Calculated properties

- ScHfON in #123: r2SCAN density 9.30 g cm⁻³, formation energy ΔEcp relative to the most competing phases 206 meV atom⁻¹, crystal binding energy relative to isolated atoms 6.95 eV atom⁻¹, total DOS at the Fermi energy 0.38 per eV per atom
- LaThBeSi3 in #69: r2SCAN electrical resistivity due to phonon scattering at 300 K in the direction of highest conductivity, calculated with r²SCAN 24.64 μΩ·cm
- Cu3In2Al in #191: PBEsol 300 K nanowire resistivity for a square cross section 8 nm on a side 15.9 μΩ·cm
- Sr4H4I3Br in #99: r2SCAN+rVV10 computed band gap 3.70 eV
- FeSbTe in P21/c: r2SCAN computed lowest direct bandgap 0.71 eV
- PtAlSi in #62: r2SCAN hyperbolic window width ΔE 0.00 eV, chroma in the L*a*b* color space 30, L* value 69, CIE a* 24, colour coordinate b* 19, minimum ħω_p over polarizations 5.57 eV
- Cs2PtP2 in #139: HSE06 computed lowest direct bandgap 1.04 eV
- MgPtSi in #62: r2SCAN+rVV10 E_form -0.75 eV atom⁻¹
- KHfTiN3 in I4mm: r2SCAN hole effective mass in the heaviest direction 1.00 mₑ, m*_DOS,h 1.40 mₑ, energy separation to the next band at the valence band maximum 0.00 eV, smallest energy separation to the next band among states near the valence band maximum 0.00 eV
- LiSrP in #194: r2SCAN density 3.13 g cm⁻³, formation energy ΔEcp relative to the most competing phases -69 meV atom⁻¹, crystal binding energy relative to isolated atoms 3.41 eV atom⁻¹
- HfGe in #63: PBEsol density 11.74 g cm⁻³, total DOS at the Fermi energy 0.28 per eV per atom
- Fe2CuGe in P4/mmm: r2SCAN E_form 0.01 eV atom⁻¹
- rhenium nitride tetrachloride in #79: HSE06 computed lowest direct bandgap 2.09 eV
- Sc2(SeO3)3·3H2O in R3c: r2SCAN, static, by perturbation theory maximum co-polarised NLO coefficient d in the static limit 2.88 pm/V, static powder d_eff 1.25 pm/V
- ReAlSi in #44: r2SCAN+rVV10 E_form -0.50 eV atom⁻¹
- PdBi in #198: r2SCAN V/N 21.6 Å³/atom [measured: PdBi (P63/mmc): volume = 22.04 Å³/atom (diffraction)]
- CaRe2O8 in P4/nnc: r2SCAN total (electronic + ionic) dielectric constant 5.1
- Sr2PdH6 in #69: r2SCAN E_form -0.53 eV atom⁻¹
- Zr2P3S in #99: isotropic Eliashberg theory in PBEsol isotropic Eliashberg Tc 1.6 K
- tetragonal yttrium niobate in #88: HSE06 computed band gap 5.45 eV [measured: YNbO4 (monoclinic fergusonite, C2/c): band gap = 4.56 eV (powder, 300 K, diffuse reflectance)]
- Na2Pd4TlIn in #123: r2SCAN, Reuss's bound at 300 K r2SCAN Reuss-averaged bulk modulus at 300 K 82 GPa
- rhombohedral gallium fluoride: r2SCAN+rVV10 minimum optical phonon frequency at q = 0 165 1/cm, highest zone-centre phonon wavenumber with the longitudinal-optical (LO) correction 670 1/cm
- KBeBO3 in C2/m: r2SCAN optical dielectric constant calculated with r2SCAN 2.44
- CaAl in #11: r2SCAN magnetization M 0.00 μB per atom